First-principles data

| formula | space group | case | functional | remark | result | experiment |
|---|---|---|---|---|---|---|
| HfTiMo₂N₂ | Pm | neutral molybdenum antisite on the hafnium site, periodic cell with 24 atoms | DFT-PBEsol | - | density of states within about 0.4 eV of the Fermi level 0.519 states/eV per atom | - |
| NiCuTe | F-43m | (110) surface, 8.2 Å film | DFT-r2SCAN | doubtful: it includes the strain energy of another functional's geometry | surface energy 0.76 J/m² | - |
| Bi3Sb5O14 | P1 | - | GAM | doubtful: it includes the strain energy of another functional's geometry | energy of formation -1.14 eV per atom | - |
| rocksalt yttrium monophosphide | - | sulfur incorporated on the phosphorus sublattice, 1 out of 16 | DFT-r2SCAN | - | substitution energy -1.65 eV | - |
| ThCd₂ (112̄0) surface | P6/mmm | 12.5 Å thin film | DFT-PBEsol | doubtful | density of states within about 0.2 eV of the Fermi level 0.832 states/eV per atom | - |
| Cu₂SiTe₃ (010) surface | Cc | 6.2 Å thin film | MACE-MPA-0 (machine-learned potential) | - | surface energy 0.20 J/m² | - |
| IrPd2Sn4 | - | (10-11) film, about 11 Å thick (on the ordered crystal's own axes), with Ge for the outermost Sn | DFT-PBEsol | - | density of states within about 0.2 eV of the Fermi level 0.399 states/eV per atom | - |
| ScZrS | P4/nmm | neutral scandium antisite on the sulfur site, 24-atom cell, μ_i = μ_i(pure element) | DFT-HSE06 | doubtful: it includes the strain energy of another functional's geometry | defect formation energy 5.52 eV | - |
| Co4NiCu | P3m1 | (11-20) surface, 4.9 Å film | DFT-PBEsol | - | net moment 1.28 μB per atom | - |
| Co₇Ge₄ | P6̄m2 | - | DFT-PBEsol | - | density of states within about 0.4 eV of the Fermi level 1.201 states/eV per atom; spin polarisation near the Fermi level -26.36 %; largest spin moment on one atom 1.006 μB | - |
| CdSn₂O₂Br₂ | - | nitrogen incorporated on the oxygen sublattice in a sheet, dopant: N, 10% | HSE12s | - | calculated widest gap near the Fermi level 2.231 eV; calculated gap between filled and empty levels 0.908 eV; net spin moment of the cell 1 μB; largest spin moment on one atom 0.349 μB | - |
| HfVCo4 | F-43m | neutral V vacancy, 24-atom cell | DFT-PBEsol | doubtful | net spin moment of the cell 8.214 μB | - |
| K2VBr6 | Fm-3m | neutral V vacancy, 36-atom cell | DFT (LDA) | - | density of states within about 0.4 eV of the Fermi level 0.927 states/eV per atom; spin polarisation near the Fermi level 21.75 %; net spin moment of the cell 2.018 μB; largest spin moment on one atom 0.532 μB | - |
| NaPSe₃ (110) surface | C2/m | 12.0 Å thin film | WC | - | electron affinity 4.16 eV | - |
| BaSrIn | F-43m | (110) surface, 11.5 Å film | DFT-PBEsol | - | surface energy 0.45 J/m² | - |
| GaSb | R-3m | - | optPBE-vdW | - | calculated gap between filled and empty levels 0.000 eV | - |
| HfSnPtSe6 | R3 | sheet, 2 layers | HSE06+D3(BJ) | - | calculated band gap 1.56 eV | - |
| K₂NiPbN₆O₁₂ | Fm3̄ | neutral nitrogen-site vacancy, 44-atom cell, μ_i = μ_i(pure element) | DFT-PBEsol | - | defect formation energy 1.50 eV | - |
| Zr₂AgSe₄ | I4₁/amd | lithium incorporated on the silver sublattice, 1 out of 4 | GFN1-xTB (tight binding) | - | density of states within about 0.4 eV of the Fermi level 1.896 states/eV per atom | - |
| BaAg₂In₂ (100) surface | P4/nmm | 7.2 Å thin film | DFT-r2SCAN | doubtful: the cells may differ in a second way, such as a distortion that only some of them made, so their differences needn't come from the stated change | surface energy 0.68 J/m² | - |
| tetragonal silver indium diselenide (110) surface | - | 8.6 Å thin film | WC | - | ionization potential 5.68 eV | - |
| BiInS₃ | Pnma | - | SG4 | - | calculated band gap 1.57 eV | BiInS3 (Pnma): band gap 1.3 eV (film, 500 nm, optical absorption) |
| W₃MoS₂Se₆ | P6̄m2 | neutral native molybdenum interstitial, periodic cell with 36 atoms | DFT-HSE06 | - | calculated widest gap near the Fermi level 0.475 eV; calculated gap between filled and empty levels 0.000 eV | - |
| Mg₂Cd₂STe₃ | Cm | - | r²SCAN+D4 | - | volume 31.2 Å³ per atom | - |
| BaCaMg | I4mm | neutral magnesium-site vacancy, periodic cell with 27 atoms | DFT-HSE06 | - | density of states within about 0.4 eV of the Fermi level 0.935 states/eV per atom | - |
| HNiOCl | R3m | - | DFT-PBEsol | - | largest spin moment on one atom 1.524 μB | - |
| Ca₂InGaN₂ | P4mm | neutral gallium-site vacancy, periodic cell with 24 atoms | DFT-HSE06 | - | density of states within about 0.4 eV of the Fermi level 0.205 states/eV per atom | - |
| CuIrGeS₄ | Imma | neutral sulfur antisite on the iridium site, 28-atom cell, μ_i = μ_i(pure element) | DFT-PBEsol | - | defect formation energy 3.39 eV | - |
| Rb₂LiRhH₆ | P3̄m1 | - | HISS | - | calculated widest gap near the Fermi level 5.180 eV; calculated gap between filled and empty levels 5.180 eV | - |
| Ti₂Ta₂Zn (010) surface | Fmmm | 8.7 Å thin film | DFT-r2SCAN | - | surface energy 2.02 J/m² | - |
| Mg₂Sn₅ | P4/mbm | lead incorporated on the tin sublattice (site 1 of 2), dopant: Pb, 10% | r²SCAN+rVV10 | doubtful | density of states within about 0.4 eV of the Fermi level 0.420 states/eV per atom | - |
| BaAg₂Te₂ (010) surface | Pnma | 9.2 Å thin film | mBEEF | - | ionization potential 4.54 eV | - |